Computed values

Within r2SCAN+rVV10, USnTe (space group P4/nmm) is found to have a V/N of 28.3 Å³/atom. When USnTe (P4/nmm) is measured, the volume is 27.61 Å³/atom (diffraction).
gunningite (ZnSO4·H2O) was studied in r2SCAN, where its V/N equals 9.8 Å³/atom. Experiment gives ZnSO4·H2O (C2/c) a volume of 9.83 Å³/atom (diffraction).
ScMoF6 (space group Fm-3m) was studied in r2SCAN+U, where its V/N equals 16.9 Å³/atom.
Bi10O12(SeO4)3 (space group C2, #5) was studied in r2SCAN, where its V/N equals 15.5 Å³/atom.
Co3(C2O4)(SeO3)2 (space group C2/m, #12) was studied in r2SCAN+U, where its V/N equals 12.3 Å³/atom.
Within r2SCAN+U, La2MgCoO6 (space group R-3, #148) is found to have a V/N of 11.5 Å³/atom.
NiRhAs (space group P4/nmm, #129) was studied in r2SCAN, where its V/N equals 13.1 Å³/atom. As measured, NiRhAs (P4/nmm) has a volume of 13.05 Å³/atom (diffraction).
Within r2SCAN, Ag2GaBO4 (space group I-4) is found to have a V/N of 11.2 Å³/atom.
β-Mg2P2O7 (space group C2/m) was studied in r2SCAN, where its V/N equals 10.7 Å³/atom. Measurements on it find a volume of 10.69 Å³/atom (diffraction).
Ag2CdSiSe2S2 (space group Fmm2, #42) was studied in r2SCAN, where its V/N equals 23.9 Å³/atom.
Within r2SCAN+rVV10, Bi2OF4 (space group C2/c) is found to have a V/N of 13.7 Å³/atom.
Within r2SCAN+rVV10, SrAl2Se2S2 (space group Cccm, #66) is found to have a V/N of 24.9 Å³/atom.
Within r2SCAN, La3Re2O10 (space group C2/m, #12) is found to have a V/N of 13.3 Å³/atom. Experimentally, La3Re2O10 (C2/m) has a volume of 13.31 Å³/atom (diffraction).
Within r2SCAN, hessite (disilver telluride) is found to have a V/N of 23.1 Å³/atom. In experiments on Ag2Te (P21/c), the volume is 22.56 Å³/atom (297 K, diffraction).
Within r2SCAN, Sr2LaSbO6 (space group P21/c, #14) is found to have a V/N of 15.1 Å³/atom.
Within r2SCAN, double perovskite Ca3OsO6 is found to have a V/N of 12.8 Å³/atom.
yttrium titanium oxysulfide (Y2Ti2O5S2) (space group I4/mmm, #139) was studied in r2SCAN, where its V/N equals 14.8 Å³/atom.
Ba2Mn2O5 (space group Pbam, #55) was studied in r2SCAN+U, where its V/N equals 14.1 Å³/atom.
Sr3MnN3 (space group P63/m, #176) was studied in r2SCAN, where its V/N equals 19.0 Å³/atom.
NaY(PO4)F (space group C2/m) was studied in r2SCAN, where its V/N equals 12.0 Å³/atom.
Within r2SCAN+rVV10, RbGeTaS5 (space group P-1) is found to have a V/N of 24.8 Å³/atom.
Ba2Sr2As2O (space group I4/mmm, #139) was studied in r2SCAN+rVV10, where its V/N equals 29.3 Å³/atom.
Sr2ZnO3 (space group C2/c, #15) was studied in r2SCAN, where its V/N equals 15.1 Å³/atom.
AgCuIn2Te4 (space group I-4) was studied in r2SCAN+rVV10, where its V/N equals 31.6 Å³/atom.
Within r2SCAN+U, NaMnF3 (space group Pnma) is found to have a V/N of 12.6 Å³/atom. Measurements on NaMnF3 (Pnma) find a volume of 12.76 Å³/atom (diffraction).
Within r2SCAN, MgNb2S4 (space group Pnnm, #58) is found to have a V/N of 18.1 Å³/atom.
Within r2SCAN, SrAlO(BO3) (space group Pccn) is found to have a V/N of 13.1 Å³/atom.
AgGaAl4S8 (space group P-42m, #111) was studied in r2SCAN, where its V/N equals 21.7 Å³/atom.
Within r2SCAN+U, MnSO4·H2O (space group C2/c) is found to have a V/N of 10.7 Å³/atom. Experimentally, it has a volume of 10.59 Å³/atom (diffraction).
Within r2SCAN, SrBiF5 (space group C2/c, #15) is found to have a V/N of 14.4 Å³/atom.
LaCoRuO6 (space group P312, #149) was studied in r2SCAN+U, where its V/N equals 12.5 Å³/atom.
Within r2SCAN+U, GdCr3(BO3)4 (space group R32) is found to have a V/N of 9.8 Å³/atom.